formula & symmetry & system & method & result & lab value \\
\hline
Ni₂NdSi₂ & I4/mmm & - & r2SCAN meta-GGA & formation energy -0.8 eV per atom & - \\
NiThGe$_{2}$ & #63 & - & r2SCAN meta-GGA & bulk modulus 127 GPa & - \\
AlSrSiN$_{3}$ & #9 & - & r2SCAN meta-GGA & shear modulus 102 GPa; Young's modulus 255 GPa & - \\
beta-yttrium(III) fluoride & - & point defect $\mathrm{Ni_{i}}$ & r2SCAN, against HSE06's band edges & defect's donor level, below the conduction-band bottom 3.26 eV; defect's acceptor level, above the valence-band top 8.31 eV; defect's deepest level, from the nearer band edge 4.71 eV & - \\
MgScAlO4 & R3m & - & the study of doping limits (r2SCAN, against HSE06's band edges) & n-type doping limit below the conduction-band bottom 1.39 eV; p-type doping limit above the valence-band top 2.50 eV & - \\
Al$_{3}$Pd$_{3}$ZrY$_{2}$(010) surface & #38 & - & r2SCAN+rVV10 & surface energy 1.8 J/m² & - \\
cadmium indium telluride (CdIn$_{2}$Te$_{4}$) & #166 & - & r2SCAN+rVV10 & density 6.77 g/cm³; cohesive energy 2.75 eV/atom; states at Fermi level 0.247 per eV per atom & CdIn2Te4 (defect chalcopyrite, I-4): density = 5.9 g/cm³ \\
ordered Ba$_{0.5}$Sr$_{0.5}$TiO$_{3}$(100) surface & #107 & - & the study of adsorption in HSE06+D4 (starting from r2SCAN's structures) & adsorption energy of F by HSE06+D4 0.462 eV & - \\
WLiO$_{3}$ & #161 & - & HSE06 hybrid DFT & calculated band gap 0.0 eV & - \\
Pd$_{2}$K$_{2}$Sb & #166 & - & r2SCAN meta-GGA & mean energy of a set of vacancies 0.80 eV & - \\
tetraindium tritelluride (In$_{4}$Te$_{3}$) & #58 & spin polarization neglected & r2SCAN meta-GGA & formation energy -0.4 eV per atom & In4Te3 (Pnnm): formation enthalpy = -235.5 kJ/mol (powder, 298.15 K, bomb calorimetry of the reaction with Te to InTe) \\
Hf$_{3}$B$_{4}$ & #71 & - & r2SCAN meta-GGA & formation energy -0.9 eV per atom & - \\
K2CuAsSe4 & Fddd & (011) surface & r2SCAN meta-GGA & ionization potential 3.8 eV & - \\
Nb$_{5}$ZrC$_{6}$ & #12 & spin polarization neglected & r2SCAN meta-GGA & volume 12 Å³ per atom & - \\
gold diantimonide (AuSb$_{2}$) & #205 & - & r2SCAN+rVV10 & volume 25 Å³ per atom & volume = 24.60 Å³/atom (diffraction) \\
Mg$_{2}$BaS$_{3}$(010) surface & #71 & - & r2SCAN+rVV10 & surface energy 0.6 J/m² & - \\
Ga$_{4}$GeSb$_{2}$Te & #121 & - & derived from HSE06, and from the study of doping limits (r2SCAN+rVV10, against HSE06's band edges) & span between the two doping limits 0.39 eV & - \\
CdHg$_{2}$Te$_{2}$S & #36 & point defect $\mathrm{P_{i}}$ & the study of a defect (r2SCAN+rVV10, against HSE06's band edges) & defect's formation energy in mid-gap, under the growth that favours it 1.45 eV; interstitial's formation energy in mid-gap, from its element 1.45 eV & - \\
Sn$_{4}$Co$_{3}$ & #12 & - & r2SCAN meta-GGA & formation energy 0.1 eV per atom & - \\
ordered Ba$_{0.5}$Ca$_{0.5}$HfO$_{3}$ & #107 & - & r2SCAN meta-GGA & volume 14 Å³ per atom & - \\
LaCO & #12 & - & HSE06 hybrid DFT & formation energy -2.0 eV per atom & formation enthalpy = -1339 kJ/mol for La2O2C2, or -2.313 eV/atom (CO equilibrium pressure over La2O3 + C) \\
Ba$_{5}$P$_{4}$ & #64 & - & r2SCAN+rVV10 & shear modulus 20 GPa; Young's modulus 51 GPa & - \\
NbCo6Al5 & Cmmm & - & r2SCAN meta-GGA & spin polarisation of the current, negative for the minority spin 0.00 %; lowest plasma frequency of any direction 1.53 eV; highest plasma frequency of any direction 4.55 eV; resistivity times mean free path 16.9 10⁻¹⁶ Ω m²; resistivity times mean free path, along the best axis 11.8 10⁻¹⁶ Ω m²; resistivity times mean free path, along the worst axis 79.5 10⁻¹⁶ Ω m² & - \\
ZnTl$_{2}$Cl$_{8}$ & #12 & - & r2SCAN+rVV10 & density 4.42 g/cm³; energy above competing phases 20 meV/atom; cohesive energy 2.59 eV/atom & - \\